* SrAl2Te4 (I422): r2SCAN calculated lowest direct band-gap energy E_dir 1.985 eV
* Cu2HgGeTeSSe2 (P1): PET-OMAD-S (machine-learned potential) formation enthalpy -0.21 eV per atom
* Sc2GeSe (R-3m): r2SCAN formation enthalpy -1.44 eV per atom
* TiAuB (P-3m1): r2SCAN+rVV10 formation enthalpy -0.70 eV per atom
* AuSi2P3 (Imm2): vdW-DF-cx calculated energy gap 0.00 eV
* Cs2AlF5 (P4/mmm): AFQMC atomisation energy per atom 4.675 eV per atom
* Al5N4As (Imm2): PET-OMat-S (machine-learned potential) formation enthalpy -1.06 eV per atom
* NbMo3 (Immm): PBEsol V/N 15.8 Å³ per atom
* CaAgCu4 (F-43m): PBEsol formation enthalpy -0.11 eV per atom
* Ta4VN5 (P-6m2): r2SCAN+SOC V/N 10.4 Å³ per atom
* Rh8CuAu (P4/m): HSE06 V/N 13.7 Å³ per atom
* Bi2OS2 (P4/nmm), -1.5% equibiaxial strain in (110): rVV10 V/N 22.2 Å³ per atom
* Si (C2/m), at 2 GPa: HSE06 calculated lowest direct band-gap energy E_dir 1.120 eV [measured: Si (Fd-3m): smallest direct gap 3.35 eV (298 K, unstrained, E0' transition at zone centre)]
* Mg2Pd (P-3m1): PET-OMat-S (machine-learned potential) V/N 17.8 Å³ per atom
* TaNi3 (P63/mmc): EAM (force field) V/N 11.9 Å³ per atom [measured: TaNi3 (Pmmn): volume 12.34 Å³/atom (diffraction)]
* Cd4SSeTe2 (P-42m), +6.75% shear deformation between [001] and [100]: PET-OMAD-S+D3(BJ) (machine-learned potential) (remark: without LO-TO splitting) highest phonon wavenumber at q = 0 (without LO–TO splitting) 261 cm^-1
* Au2HgTe2 (Pmmn): r2SCAN wavenumber of the lowest-lying optical phonon at the Brillouin zone centre (negative if imaginary) 18.79 cm^-1
* CoNiPd (Imm2): PBEsol wavenumber of the lowest-lying optical phonon at the Brillouin zone centre (negative if imaginary) 155.5 cm^-1
* TaMo2Cu6Al3 (Cmmm): HSE06 average DOS within approximately ±0.4 eV of the Fermi level 0.283 states/eV per atom, ΔE_mix vs. P4/mmm TaCu2Al and P4/mmm MoCu2Al -19.42 meV per atom
* Y3ScC2Te2 (P3m1), in the Y3ScC2Se2 lattice: HSE06 average DOS within approximately ±0.2 eV of the Fermi level 0.084 states/eV per atom
* MgVO2 (C2/m): WC (remark: doubtful: the gap is so narrow that the bands may be inverted) hole effective mass (harmonic mean over directions) 2.721 m₀
* Ga3Pt2 (P-3m1): LDA average DOS within approximately ±0.2 eV of the Fermi level 0.230 states/eV per atom
* rocksalt SbAl: PBEsol bulk elastic modulus 69 GPa [measured: SbAl (F-43m): bulk modulus 59.2 GPa (298 K, adiabatic)]
* Ag3Zn5 (Cmmm): r2SCAN electron-phonon coupling strength λ 0.423, electron MFP at 300 K 15.91 nm
* lutetium fluoride (LuF3) (P-3m1): r2SCAN V/N 13.8 Å³ per atom
* Zr2TiVN4 (P3m1): r2SCAN+SOC V/N 10.5 Å³ per atom
* Zr2PdSi2 (Immm): LDA formation enthalpy -1.02 eV per atom
* CsZn4P2As (P4/mmm): r2SCAN hole effective mass (harmonic mean over directions) 0.332 m₀
* Mg6CuAg (I4/mmm): MN12-L average DOS within approximately ±0.2 eV of the Fermi level 0.327 states/eV per atom
* ZnCd5Se2Te4 (P3m1): r2SCAN+D4 formation enthalpy -0.59 eV per atom
* GaSnSe3 (P-31m), +0.75% equibiaxial strain in (0001): r2SCAN+rVV10 V/N 26.1 Å³ per atom
* In6BiSbTe4 (C2/m): PBEsol formation enthalpy -0.19 eV per atom